Computed values

MoSi2-type Au₂Al (I4/mmm); DFT-PBEsol; energy of formation: -0.36 eV/atom; vs measured: Au2Al (phase not stated): formation enthalpy -25 kcal/mol (298 K)
rhombohedral ZnCd₃S₂Se₂ (R3m), (112̄0) face, 10.3 Å thick film; PBE+D3; calculated band gap: 1.75 eV
rhombohedral SnGe (R3̄m), (0001) face, H-terminated 7.1 Å slab; DFT-r2SCAN; calculated band gap: 0.39 eV
rhombohedral TaTiCN (R3m), Bi at the Ta position (BiTa), 1 out of 7; PET-OMat-S (machine-learned potential); substitution energy: 7.18 eV
MoWTe₄, free-standing 2D crystal; DFT-HSE06; calculated widest gap near the Fermi level: 1.651 eV; calculated gap between filled and empty levels: 1.651 eV
cubic Rh₄MgCaO₈ (F4̄3m); DFT-PBEsol (remark: doubtful: it includes the strain energy of another functional's geometry); energy of mixing from MgRh2O4 and CaRh2O4 in the Fd-3m structure: 14.65 meV/atom
monoclinic SnPb₅Se₆ (C2/m), (0 1 0) face, 19.3 Å thick film; MS2; work function: 4.09 eV
orthorhombic CoRuV₂Ge₂ (Pmn2₁), (1 0 0) face, 9.4 Å thick film; DFT-PBEsol; mean distance to the nearest neighbour: 2.326 Å; distance between the film's outermost nuclei: 9.358 Å; shortest distance between two atoms: 2.199 Å
tetragonal BaSrTi₂O₆ (BST 50/50) (P4mm), neutral Ba vacancy defect (VBa), 40-atom supercell, referenced to the pure elements; LAK (remark: doubtful: it includes the strain energy of another functional's geometry); defect formation energy: 9.23 eV
trigonal InGaAsSb (P3m1); DFT-PBE; lattice constant a: 4.385 Å; lattice constant c: 21.52 Å
YScTa2O8 (P2), neutral O vacancy (next to 2 Ta and 1 Y), 24-atom cell; DFT-r2SCAN; mean outward shift of the defect site's first shell of neighbours: -0.045 Å; largest shift of a host atom: 0.108 Å
rhombohedral CdHgSTe (R3m), (112̄0) face, 8.7 Å thick film; DFT-PBEsol; electron affinity: 4.24 eV
orthorhombic GeAsSe (Pnna), free-standing 2D crystal, 1L; PBE+D3(BJ); electron affinity: 3.74 eV
As₂Te₃ (arsenic(III) telluride), neutral Te vacancy defect (VTe) (site 2 of 2) in a sheet, cell size N_atoms = 30; DFT-r2SCAN; height between the outermost atoms: 3.478 Å; mean outward shift of the defect site's first shell of neighbours: -0.350 Å; largest shift of a host atom: 1.196 Å
tetragonal Al₂AgCuSc₄ (P4/mmm); LDA (VWN); density of states within about 0.4 eV of the Fermi level: 0.828 states/eV per atom
Hf3Zr2C5 (Immm); SevenNet-l3i5 (machine-learned potential); shear modulus (Hill average): 162.6 GPa; Young's modulus (Hill average): 395.3 GPa
hexagonal CrNbGe (P6̄2m), (101̄0) face, 11.6 Å thick film; DFT-r2SCAN (remark: doubtful); density of states within about 0.2 eV of the Fermi level: 0.708 states/eV per atom
tetragonal ZnCdS₂ (P4̄m2), neutral O interstitial (Oᵢ), 32-atom supercell, referenced to the pure elements; MACE-MPA-0 (machine-learned potential); defect formation energy: -0.24 eV
rhombohedral NiO (nickel monoxide) (R3̄m), neutral interstitial O (Oᵢ), cell size N_atoms = 28; DFT-PBEsol; calculated widest gap near the Fermi level: 0.491 eV; calculated gap between filled and empty levels: 0.491 eV; vs measured: undoped NiO (R-3m): band gap 4.0 eV (powder, O K-edge x-ray emission and absorption)
CoPtGe2 (Pmn21), (100) surface, 7.2 Å film; revPBE (remark: doubtful: it includes the strain energy of another functional's geometry); surface energy: 1.29 J/m2
trigonal TlGaS₂ (thallium thiogallate) (P3m1), free-standing 2D crystal, 2 layers thick; PBE+D3(BJ); mean distance to the nearest neighbour: 2.483 Å; height between the outermost atoms: 12.90 Å; mean spacing of the layers: 7.889 Å
cubic Ru₂NbTi (Fm3̄m), Mo at the Ti position (MoTi), 12.5% Mo-doped; DFT-PBE (remark: doubtful); density of states within about 0.4 eV of the Fermi level: 0.877 states/eV per atom; spin polarisation near the Fermi level: 1.62 %
ilmenite-type nickel titanium oxide, Al at the Ni position (AlNi), 1 out of 8; DFT-PBE; net spin moment of the cell: 13 μB; largest spin moment on one atom: 1.456 μB
monoclinic In₃AlP₂As₂ (Pm), neutral Al vacancy defect (VAl), cell size N_atoms = 32; PBE+D3 (remark: doubtful: the moment doesn't fit the electron count, so bands are partly filled on this k-mesh); net spin moment of the cell: 0.795 μB; largest spin moment on one atom: 0.151 μB
face-centered cubic gold, (1 1 0) face, 17.2 Å thick film; DFT-r2SCAN; work function: 5.01 eV; vs measured: work function 5.37 eV (fcc, (110) face)
monoclinic SnTiTe₄ (P2/m), neutral Ti vacancy defect (VTi), cell size N_atoms = 24; DFT (LDA); density of states within about 0.4 eV of the Fermi level: 0.628 states/eV per atom
SnS2 (Fd-3m); PBE+D3(BJ); calculated band gap: 1.00 eV; vs measured: SnS2 (hexagonal, P-3m1): band gap 2.3 eV
rhombohedral Cd₃ZnTe₃Se (R3m); PET-OMat-S (machine-learned potential); bulk modulus: 39 GPa
elemental silicon-XII, (112̄0) face, H-terminated 16.4 Å slab; DFT-PBEsol; electron affinity: 4.10 eV
monoclinic Sn₃SiO₈ (P2); DFT-r2SCAN (remark: doubtful); hole mass (harmonic mean over directions): 2.263 m_e
orthorhombic SnCuNi₂ (Ama2), (1 0 0) face, 8.5 Å thick film; DFT-PBE (remark: doubtful: it includes the strain energy of another functional's geometry); surface energy: 1.00 J/m2
monoclinic NiRuGe₂ (P2₁); PBE+rVV10L; calculated band gap: 0.00 eV